We ran r²SCAN on Ni3Bi2S2 [C2/m] and found that its calculated band-gap energy is 0.00 eV. Experiment gives it a band gap of 0 eV (a metal, no gap). We ran HSE06 on chalcopyrite zinc tin phosphide and found that its calculated band-gap energy is 1.68 eV. Experiment gives ZnSnP2 (I-42d) a band gap of 1.66 eV. When GaInNi2O5 [P2, no. 3] is calculated with r2SCAN+U, the calculated band-gap energy is 1.40 eV. When Mn4NbTi [P6_3mc, no. 186] (spin-restricted) is calculated with r²SCAN, the calculated band-gap energy is 0.00 eV.